{"formula": "hexagonal ordered YIn0.5Ga0.5S3", "sg": "P-6m2", "xc": "MACE-MPA-0+D3(BJ) (machine-learned potential)", "shear modulus (VRH average) [GPa]": 16.84, "VRH-averaged elastic modulus E [GPa]": 47.03, "c11 [GPa]": 90.20, "c12 [GPa]": 73.48, "c13 [GPa]": 63.72, "c33 [GPa]": 100.0}
{"formula": "rhombohedral ScY2AlO6", "sg": "R3", "xc": "SevenNet-l3i5 (machine-learned potential)", "shear modulus (VRH average) [GPa]": 68.46, "VRH-averaged elastic modulus E [GPa]": 179.2, "c11 [GPa]": 284.9, "c12 [GPa]": 140.3, "c13 [GPa]": 102.6, "c33 [GPa]": 190.4}
{"formula": "monoclinic TiSiN2O", "sg": "Cc", "xc": "PBEsol", "shear modulus (VRH average) [GPa]": 44.35, "VRH-averaged elastic modulus E [GPa]": 117.1, "ν (Hill average)": 0.320, "polycrystalline longitudinal sound velocity [km/s]": 7.692, "speed of sound (shear waves, polycrystal) [km/s]": 3.960}
{"formula": "monoclinic BaMgF2Br2", "sg": "Cm", "xc": "PET-MAD-S 1.6 (machine-learned potential)", "shear modulus (VRH average) [GPa]": 16.44, "VRH-averaged elastic modulus E [GPa]": 43.05, "ν (Hill average)": 0.309, "polycrystalline longitudinal sound velocity [km/s]": 3.754, "speed of sound (shear waves, polycrystal) [km/s]": 1.973, "Debye temperature ΘD from the average sound velocity [K]": 229.2}
{"formula": "trigonal GaAlNP", "sg": "P3m1", "xc": "PBEsol", "remark": "doubtful", "shear modulus (VRH average) [GPa]": 54.66, "VRH-averaged elastic modulus E [GPa]": 140.6, "c11 [GPa]": 169.9, "c12 [GPa]": 75.40, "c13 [GPa]": 60.50, "c33 [GPa]": 267.9}
{"formula": "Pb3Si3N8", "sg": "P-6", "xc": "PET-OMAD-S (machine-learned potential)", "shear modulus (VRH average) [GPa]": 62.44, "VRH-averaged elastic modulus E [GPa]": 158.2, "c11 [GPa]": 198.5, "c12 [GPa]": 83.40, "c13 [GPa]": 42.52, "c33 [GPa]": 288.5}
{"formula": "monoclinic Rb6TlAlO6", "sg": "Cm", "xc": "SevenNet-l3i5 (machine-learned potential)", "shear modulus (VRH average) [GPa]": 9.30, "VRH-averaged elastic modulus E [GPa]": 25.41}
{"formula": "orthorhombic ordered Sn0.125Si0.875", "sg": "Pmm2", "case": "on the lattice of GeSi7", "xc": "r2SCAN", "shear modulus (VRH average) [GPa]": 61.71, "VRH-averaged elastic modulus E [GPa]": 156.3, "ν (Hill average)": 0.266, "polycrystalline longitudinal sound velocity [km/s]": 7.781, "speed of sound (shear waves, polycrystal) [km/s]": 4.391}
{"formula": "tetragonal LaMg4Si3", "sg": "P4/mmm", "xc": "PET-OMAD-S (machine-learned potential)", "shear modulus (VRH average) [GPa]": 31.74, "VRH-averaged elastic modulus E [GPa]": 80.96, "c11 [GPa]": 103.9, "c12 [GPa]": 32.85, "c13 [GPa]": 44.35, "c33 [GPa]": 89.92}
{"formula": "wurtzite GaP", "sg": "P63mc", "xc": "PET-MAD-S 1.6 (machine-learned potential)", "shear modulus (VRH average) [GPa]": 50.41, "VRH-averaged elastic modulus E [GPa]": 124.9, "c11 [GPa]": 152.9, "c12 [GPa]": 51.05, "c13 [GPa]": 32.47, "c33 [GPa]": 179.2, "observed": "GaP (F-43m): shear modulus = 56.5 GPa, Young's modulus = 140 GPa"}
{"formula": "tetragonal ordered CdS0.5Se0.5", "sg": "P4/mmm", "xc": "r2SCAN", "shear modulus (VRH average) [GPa]": 36.18, "VRH-averaged elastic modulus E [GPa]": 93.63, "c11 [GPa]": 123.0, "c12 [GPa]": 54.39, "c13 [GPa]": 49.45, "c33 [GPa]": 129.7}
{"formula": "rock-salt TiN", "sg": "Fm-3m", "xc": "GFN1-xTB (tight binding)", "shear modulus (VRH average) [GPa]": 103.6, "VRH-averaged elastic modulus E [GPa]": 271.4, "c11 [GPa]": 377.0, "c12 [GPa]": 167.8, "c44 [GPa]": 103.0, "ν (Hill average)": 0.310, "observed": "shear modulus = 210 GPa (polycrystal, 298 K), Young's modulus = 350 GPa, C11 = 625 GPa (cubic), C12 = 165 GPa (cubic), C44 = 163 GPa (cubic), Poisson's ratio = 0.25"}
{"formula": "monoclinic ordered In0.8Al0.2Sb0.2As0.8", "sg": "Cm", "xc": "SevenNet-l3i5 (machine-learned potential)", "shear modulus (VRH average) [GPa]": 21.16, "VRH-averaged elastic modulus E [GPa]": 55.66, "ν (Hill average)": 0.315, "Vickers hardness HV from an empirical formula [GPa]": 3.195, "polycrystalline longitudinal sound velocity [km/s]": 3.931, "speed of sound (shear waves, polycrystal) [km/s]": 2.042}
{"formula": "Fe2Pt3Ni3", "sg": "P4mm", "xc": "EAM (force field)", "shear modulus (VRH average) [GPa]": 53.02, "VRH-averaged elastic modulus E [GPa]": 145.3, "c11 [GPa]": 265.2, "c12 [GPa]": 154.6, "c13 [GPa]": 175.0, "c33 [GPa]": 183.7}
{"formula": "wurtzite CdS", "xc": "r2SCAN", "shear modulus (VRH average) [GPa]": 17.00, "VRH-averaged elastic modulus E [GPa]": 46.63, "c11 [GPa]": 84.50, "c12 [GPa]": 51.91, "c13 [GPa]": 44.57, "observed": "shear modulus = 15 GPa (hexagonal, 293 K, polycrystal average from single-crystal data), Young's modulus = 42 GPa (hexagonal, polycrystal, 293 K), C11 = 83.1 GPa (wurtzite), C12 = 53.2 GPa, C13 = 51 GPa"}
{"formula": "GaAl2Bi3", "sg": "P3m1", "case": "on the lattice of GaAl2Sb3", "xc": "PBEsol", "shear modulus (VRH average) [GPa]": 22.07, "VRH-averaged elastic modulus E [GPa]": 59.38, "c11 [GPa]": 98.55, "c12 [GPa]": 49.12, "c13 [GPa]": 44.09, "c33 [GPa]": 103.4}
{"formula": "B2NP", "sg": "R3m", "xc": "PBEsol", "shear modulus (VRH average) [GPa]": 190.4, "VRH-averaged elastic modulus E [GPa]": 442.2, "c11 [GPa]": 445.9, "c12 [GPa]": 91.62, "c13 [GPa]": 72.52, "c33 [GPa]": 605.3}
{"formula": "MgAg2SiSe4", "sg": "I-4", "xc": "MACE-MPA-0 (machine-learned potential)", "shear modulus (VRH average) [GPa]": 12.92, "VRH-averaged elastic modulus E [GPa]": 35.50, "c11 [GPa]": 62.70, "c12 [GPa]": 42.23, "c13 [GPa]": 39.83, "c33 [GPa]": 55.42}
{"formula": "face-centered cubic Cu", "xc": "EAM (force field)", "shear modulus (VRH average) [GPa]": 47.97, "VRH-averaged elastic modulus E [GPa]": 129.0, "c11 [GPa]": 170.0, "c12 [GPa]": 121.8, "c44 [GPa]": 75.82, "highest Γ-point phonon frequency of the simulation cell [cm^-1]": 278.1, "observed": "shear modulus = 46 GPa (fcc), Young's modulus = 124 GPa (bulk), C11 = 171 GPa (single crystal, 298 K), C12 = 122.5 GPa (fcc, single crystal, 298 K), C44 = 75.6 GPa (single crystal, 293 K, adiabatic)"}
{"formula": "sphalerite-type CdSe", "xc": "PET-OMAD-S (machine-learned potential)", "shear modulus (VRH average) [GPa]": 14.54, "VRH-averaged elastic modulus E [GPa]": 39.85, "c11 [GPa]": 62.04, "c12 [GPa]": 45.65, "c44 [GPa]": 21.35, "ν (Hill average)": 0.370, "observed": "CdSe (F-43m): Young's modulus = 53 GPa (film, on GaSb (211)B substrate, nanoindentation); CdSe (P63mc): shear modulus = 15 GPa (polycrystal, 298 K), Poisson's ratio = 0.38 (polycrystal, 295 K, from pulse-echo speeds of sound)"}
{"formula": "Li2TiWO6", "sg": "R3", "xc": "MACE-MPA-0 (machine-learned potential)", "shear modulus (VRH average) [GPa]": 61.47, "VRH-averaged elastic modulus E [GPa]": 153.9, "c11 [GPa]": 195.3, "c12 [GPa]": 54.02, "c13 [GPa]": 58.12, "c33 [GPa]": 198.1}
{"formula": "Ba3In2O5F2", "sg": "I4/mmm", "xc": "PBEsol", "shear modulus (VRH average) [GPa]": 36.98, "VRH-averaged elastic modulus E [GPa]": 98.36, "c11 [GPa]": 155.8, "c12 [GPa]": 88.87, "c13 [GPa]": 64.81}
{"formula": "cubic KAgSnF6", "sg": "F-43m", "xc": "PET-MAD-S 1.6 (machine-learned potential)", "shear modulus (VRH average) [GPa]": 9.40, "VRH-averaged elastic modulus E [GPa]": 26.30, "c11 [GPa]": 74.34, "c12 [GPa]": 28.36, "c44 [GPa]": 4.64, "ν (Hill average)": 0.400}
{"formula": "trigonal ordered CuIn0.5Al0.5O2", "sg": "P-3m1", "xc": "PBEsol", "shear modulus (VRH average) [GPa]": 47.97, "VRH-averaged elastic modulus E [GPa]": 130.2, "c11 [GPa]": 199.3, "c12 [GPa]": 85.74, "c13 [GPa]": 111.3}